First-principles data

compound & space group & theory & remark & mean atomic volume [A^3/atom] & experiment \\
\hline
vacancy-ordered double perovskite Cl₆Cs₂Sn & - & PBEsol & - & 30.6 & volume = 30.77 Å³/atom (diffraction) \\
ordered Ca₃Sn₀.₅Ge₀.₅O & Fm3̄m, no. 225 & PBEsol+D3 & - & 20.7 & - \\
CdMg₂O₃ & I4/mmm, no. 139 & PBE & - & 11.4 & - \\
B₂ClLaO₄ & P1̄, no. 2 & r2SCAN & - & 13.5 & volume = 13.53 Å³/atom (diffraction) \\
BiI₆Sb & R3, no. 146 & PET-OMat-S+D3(BJ) (machine-learned potential) & - & 41.2 & - \\
BiSbSe₂Te & P2/m, no. 10 & PET-OMat-S+D3(BJ) (machine-learned potential) & - & 29.1 & - \\
Ga₂O₃ & R3̄, no. 148 & PBEsol & - & 10.2 & Ga2O3 (C2/m): volume = 10.44 Å³/atom (273 K, diffraction) \\
Al₂Ti & Fm3̄m, no. 225 & EAM (force field) & - & 21.0 & Al2Ti (Cmmm): volume = 16.09 Å³/atom (diffraction) \\
Al₂CoNi & P4/mmm, no. 123 & PET-OMat-S (machine-learned potential) & - & 11.8 & - \\
ordered In₀.₅Ga₀.₅As₀.₇₅P₀.₂₅ & Fmm2, no. 42 & PET-OMAD-S (machine-learned potential) & - & 24.7 & - \\
ErNi₂Sb₂Y & P4̄m2, no. 115 & PBEsol & - & 20.5 & - \\
BiK₂O₆Ta & Fm3̄m, no. 225 & SevenNet-l3i5 (machine-learned potential) & - & 14.1 & - \\
ClHLi₂ & R3̄m, no. 166 & PET-MAD-S 1.6 (machine-learned potential) & - & 13.2 & - \\
GeSb₂Te₄ & R3m, no. 160 & optB88-vdW & - & 33.2 & - \\
4H-S₂Sn & P6₃mc, no. 186 & PET-OMAD-S+D3(BJ) (machine-learned potential) & - & 21.1 & - \\
Zn2SnGeO6 & R3 & rigid-ion Morse (force field) & - & 10.2 & - \\
S₂Zr & P2₁/c, no. 14 & GFN1-xTB (tight binding) & - & 21.1 & - \\
delta′-NTi₂ & I4₁/amd, no. 141 & PET-OMAD-S (machine-learned potential) & - & 12.3 & volume = 12.58 Å³/atom (diffraction) \\
Na₂O₃Ti & C2/c, no. 15 & PBEsol & - & 10.9 & - \\
FeSi-type RuSi & P213 & PBE & - & 13.3 & - \\
AsB & P6₃/mmc, no. 194 & LDA & - & 17.5 & AsB (F-43m): volume = 13.63 Å³/atom (diffraction) \\
ordered AlP₀.₅As₀.₅ & Pm, no. 6 & PBEsol & - & 21.6 & - \\
ordered Ta₂.₅Nb₀.₅S₂O₂ & Pm, no. 6 & PBEsol & - & 16.3 & - \\
OSZn₂ & P3m1, no. 156 & PBEsol & - & 15.3 & - \\
O₄TiV & Cmmm, no. 65 & PBEsol & - & 10.0 & - \\
Hf2Zr3S10 & C2/m & PBE+D3(BJ) & - & 21.8 & - \\
Ge₂SbScSe₅ & P3m1, no. 156 & rev-vdW-DF2 & - & 24.1 & - \\
alpha-LiGaO2 & R-3m & PBEsol & - & 8.9 & LiGaO2 (Pna21): volume = 10.75 Å³/atom (diffraction) \\
CoTi & Pm3̄m, no. 221 & MACE-MPA-0 (machine-learned potential) & not the ground state & 13.3 & - \\
HgS₄SnZn & I4̄, no. 82 & PET-OMAD-S (machine-learned potential) & - & 23.7 & - \\
SnSiGe & Cm & PBE & - & 26.3 & - \\
Sr5Sb2PO12 & P-1 & PBE & - & 14.1 & - \\